DFT results

Q: What does DFT-HSE06 give for ordered Mg0.2Zn0.8S in I-4m2?
A: The calculated energy band gap is 3.53 eV.

Task: estimate the DFT (LDA) result for CdS in R3m.
Answer: calculated energy band gap 0.84 eV
As measured, CdS (hexagonal, P63mc) has a band gap of 2.42 eV.

Q: What does DFT-HSE06 give for Sn3ZnSSe3 in R3m?
A: The calculated energy band gap is 0.00 eV.

Task: estimate the vdW-DF-cx result for Ba4PBiO in I4mm.
Answer: calculated energy band gap 0.75 eV

Q: What does TPSS give for Hg3PbS4 in P-43m?
A: The calculated energy band gap is 0.72 eV.

Q: What does DD-r²SCANH give for Cs2PdTe2 in Immm?
A: The calculated energy band gap is 1.64 eV.

Q: What does M05-2X give for Ca4AsBiO in I4mm?
A: The calculated energy band gap is 4.40 eV.

Q: What does RS-DDH give for NaMgBN2 in I-4m2?
A: The calculated energy band gap is 4.41 eV.

Task: estimate the DFT-HSE06 result for Sc2TiSe4 in Cmmm.
Answer: calculated energy band gap 0.00 eV

Q: What does DFT-HSE06 give for ThSi2-type YSi2 in I4_1/amd (-1.5% uniaxial strain along [100])?
A: The calculated energy band gap is 0.00 eV.
As measured, unstrained YSi2 (phase not stated) has a band gap of 0 eV (metallic, no gap).

Task: estimate the DFT-HSE06 result for CsAcS2 in R-3m.
Answer: calculated energy band gap 3.59 eV

Q: What does DFT-PBEsol give for Ta2ZrSi3C6 in P3m1?
A: The calculated energy band gap is 0.00 eV.

Q: What does HISS give for PbRuTeO6 in P312 (-2% biaxial strain in the (0001) plane)?
A: The calculated energy band gap is 2.83 eV.

Task: estimate the DFT-r2SCAN result for CuGa2AsTe2 in I-4m2.
Answer: calculated energy band gap 0.34 eV

Q: What does HSE06+D3 give for fluorite-type BaBr2 in Fm-3m?
A: The calculated energy band gap is 5.78 eV.

Task: estimate the PBEsol+D3 result for InAl2P3 in I-4m2 (+2% biaxial strain in the (001) plane, other dimensions held).
Answer: calculated energy band gap 1.54 eV

Task: estimate the DFT-PBEsol result for LiIrS2 in R-3m.
Answer: calculated energy band gap 0.99 eV

Task: estimate the DFT-r2SCAN result for MgGeN2 in I-42d (at 3 GPa).
Answer: calculated energy band gap 3.29 eV
When MgGeN2 (Pna21) is measured, the band gap is 4.28 eV (film, optical transmittance).

Q: What does r²SCANh give for ordered In0.4Ga0.6Sb in I-4m2?
A: The calculated energy band gap is 0.59 eV.
In the lab, In0.4Ga0.6Sb (alloy, F-43m) shows a band gap of 0.4 eV (polycrystal, 300 K, electrical and optical).

Q: What does mTASK give for BeCd4S5 in I-4 (at 2 GPa)?
A: The calculated energy band gap is 3.47 eV.

Task: estimate the HSE06+D3(BJ) result for HfZrTiTeSe5 in P1 (on the lattice of HfZrTiTeS5).
Answer: calculated energy band gap 0.00 eV

Task: estimate the DD-RSH-CAM result for post-perovskite MgGeO3 in Cmcm (+2% biaxial strain in the (010) plane).
Answer: calculated energy band gap 5.97 eV
Measurements on unstrained MgGeO3 (Pbca) find an optical gap of 5.68 eV (polycrystal, 295 K, diffuse reflectance).

Q: What does DFT-HSE06 give for cubic ZnO2 (+3% biaxial strain in the (001) plane)?
A: The calculated energy band gap is 4.25 eV.
Measurements on ZnO2 (Pa-3) find a band gap of 4.5 eV (nanostructure, optical measurement).

Task: estimate the MS-PBEl result for ordered Ta2W0.5Mo0.5 in P4/mmm.
Answer: calculated energy band gap 0.00 eV

Q: What does DFT-HSE06 give for GeSi3C3Sn in Cm (+1% biaxial strain in the (010) plane, other dimensions held)?
A: The calculated energy band gap is 0.66 eV.

Task: estimate the DFT-PBEsol result for antifluorite Li2Te in Fm-3m.
Answer: calculated energy band gap 2.34 eV

Q: What does DFT-PBEsol give for ordered Ga0.5Al0.5P0.5Sb0.5 in Pmm2?
A: The calculated energy band gap is 0.22 eV.

Q: What does evGW0@r²SCAN give for MgBe2ZnS4 in P-42m (+2% biaxial strain in the (001) plane)?
A: The calculated energy band gap is 4.94 eV.

Task: estimate the AM05 result for YSn3Sb4 in Pm-3m.
Answer: calculated energy band gap 0.00 eV

Q: What does DD-r²SCANH give for ordered Mg0.75Hg0.25O in C2/m?
A: The calculated energy band gap is 3.30 eV.

Q: What does DFT-HSE06 give for LuCd2 in P6/mmm?
A: The calculated energy band gap is 0.00 eV.

Task: estimate the r²SCAN+SOC result for ZrAgGa2 in P4/mmm (at 1.5 GPa).
Answer: calculated energy band gap 0.00 eV